DFT results

| formula | symmetry | system | method | remark | result | lab value |
|---|---|---|---|---|---|---|
| YGe2NbO8 | I-4 | - | DFT (PBEsol) | doubtful | hole effective mass (harmonic mean over directions) 1.555 m₀ | - |
| bismuth trisulfide | - | isolated sheet | DFT (PBEsol) | - | calculated band gap Eg 1.42 eV | - |
| GaAlNAs | Pmm2 | - | r2SCAN meta-GGA | - | calculated band gap Eg 0.00 eV | - |
| Na2IrO3 | C2/m | - | r2SCAN meta-GGA | - | magnetization M 0.17 Bohr magnetons per atom | - |
| Mg₂SnSiO₆ | R3 | under uniaxial strain of -1.5% in the [0001] direction | MACE-MPA-0 (machine-learned potential) | - | strain energy Es 1.761 meV atom⁻¹; uniaxial tensile stress (negative in compression) -3.690 GPa | - |
| CoNi₃Ge₂Si₂ | Pm | (001)-plane biaxial strain: -2.25% | PET-OMat-S (machine-learned potential) | - | atomic volume 12.5 A^3/atom | - |
| ZrTe2 | P-3m1 | - | PBE+D3(BJ) | - | N(E) within ~0.2 eV of EF 0.337 states/eV per atom; mean carrier speed at the Fermi energy 5.361 10⁵ m/s | - |
| CdAlS2Cl | P2/m | at 4.5 GPa | r2SCAN meta-GGA | - | distance from S to its farthest first-shell neighbor 2.491 Å; relative volume change -8.010 % | - |
| CaOsO₂Se | P4/mmm | using the CaOsO₂S cell parameters | DFT (PBE) | doubtful | N(E) within ~0.2 eV of EF 0.423 states/eV per atom; spin polarisation of the electronic states near the Fermi level 5.20 % | - |
| FeBiAsS | P4/nmm | - | DFT-LDA | - | magnetization M 0.43 Bohr magnetons per atom | - |
| AuCoAsO₄ | P2₁/c | - | PBE+U | - | ΔEf -1.25 eV/atom | - |
| Sc2InN3 | P-3m1 | - | DFT (PBEsol) | - | ΔEf -1.32 eV/atom | - |
| GeSi2O6 | C2 | - | PET-OMat-S (machine-learned potential) | - | lowest q = 0 optical phonon frequency ν_opt (minus sign if imaginary) 120.4 1/cm | - |
| BST 50/50 | Amm2 | (001)-plane biaxial strain: +4.5% | PET-OMat-S (machine-learned potential) | - | atomic volume 13.9 A^3/atom | - |
| TiMoSe₄ | P-6m2 | under uniaxial strain of -1.5% in the [0001] direction | PBE+D3(BJ) | - | N(E) within ~0.2 eV of EF 0.236 states/eV per atom; strain energy Es 0.884 meV atom⁻¹; uniaxial tensile stress (negative in compression) -0.958 GPa | - |
| CsCl-type caesium auride | - | uniaxial ε_[001] = +2.4%, ε⊥ = 0 | HSE06@PBE | - | calculated band gap Eg 1.25 eV | unstrained CsAu (Pm-3m): optical gap = 2.6 eV (optical absorption) |
| Pb₈S₃Se₅ | Pm | (001) biaxial strain, ε∥ = +1.6%, ε⊥ = 0 | optB88-vdW | - | electron band mass 0.14 m₀ | - |
| Ti8Al2C3N3 | P3m1 | - | PET-OMat-S (machine-learned potential) | - | atomic volume 11.8 A^3/atom | - |
| MoSSe | P-6m2 | +1.6% biaxial strain in the (0001) plane | PET-MAD-S 1.6+D3(BJ) (machine-learned potential) | - | atomic volume 19.6 A^3/atom | - |
| Sr₂PbMoO₆ | Fm-3m | - | DFT (PBE) | doubtful: the gap is so narrow that the bands may be inverted | hole effective mass (harmonic mean over directions) 0.270 m₀ | - |
| Mn₂SeSO₈ | Amm2 | AFM, alternating (100) planes | r2SCAN meta-GGA | - | atomic volume 12.5 A^3/atom | - |
| Ca3GeAs | Pm-3m | - | DFT (PBE) | - | ΔEf -0.52 eV/atom | - |
| NbW3Se5Te3 | Cm | - | PBE+D3(BJ) | doubtful | N(E) within ~0.4 eV of EF 0.310 states/eV per atom | - |
| Al₈Te₂Se₃S₃ | Cm | - | rev-vdW-DF2 | - | calculated smallest direct gap 1.214 eV | - |
| ScAlN2 | P4/mmm | - | rSCAN | - | shear modulus (VRH average) 185.0 GPa; Young's modulus E in the Hill approximation 439.1 GPa; elastic tensor component C11 506.3 GPa; elastic tensor component C12 55.14 GPa; elastic tensor component C13 141.0 GPa | - |
| W₃MoB₈ | P3m1 | - | MACE-MPA-0 (machine-learned potential) | - | ΔEf -0.38 eV/atom | - |
| 2H-WSSe | P6₃mc | (0001)-plane biaxial strain: +2% | PBE+D3(BJ) | - | strain component in the direction normal to (0001) -0.677 % | - |
| alpha-titanium | - | (0001) biaxial strain, ε∥ = +2.4%, ε⊥ = 0 | revTPSS | - | N(E) within ~0.2 eV of EF 1.052 states/eV per atom; strain energy Es 13.40 meV atom⁻¹; mean in-plane stress (negative in compression) 6.127 GPa | - |
| WIrO₆ | P4/mmm | (100)-plane biaxial strain: -0.5% | DFT (PBE) | - | atomic volume 13.6 A^3/atom | - |
| Eu₃Ni₇BC | P6₃/mmc | - | PBE+U | - | unit-cell parameter a 5.232 Å; length of lattice vector c 14.31 Å | - |
| LiAuTe | P6₃/mmc | - | r²SCAN+SOC | - | atomic volume 23.8 A^3/atom | - |
| InGaPAs | P-4m2 | (001) biaxial strain, ε∥ = +1.5%, ε⊥ = 0 | PET-MAD-S 1.6 (machine-learned potential) | without LO-TO splitting | maximum zone-center phonon frequency (no LO-TO splitting) 330 1/cm | - |